Computed values

Calculations on the (100) surface plane of Pt$_{2}$SnSi (platinum tin silicide) [#31] (7.2 Å film) with PET-MAD-S 1.6 (machine-learned potential) yield a surface formation energy of 1.32 J/m2.
Calculations on the Ag-Cu-Al compound Ag$_{2}$Cu$_{2}$Al [#160] with MACE-MPA-0 (machine-learned potential) (remark: without LO-TO splitting) yield a highest Γ-point phonon frequency of 259 cm^-1.
Calculations on ilmenite MgO$_{3}$Ti with MACE-MPA-0 (machine-learned potential) yield a cell volume per atom of 10.6 Å3/atom. In the lab, it shows a volume of 10.25 Å³/atom (diffraction).
With PBE+D3(BJ), we obtain for the Li-Mg compound LiMg$_{2}$ [#194] (remark: doubtful) an electronic density of states near the Fermi level (within about 0.2 eV) of 0.372 states/eV per atom.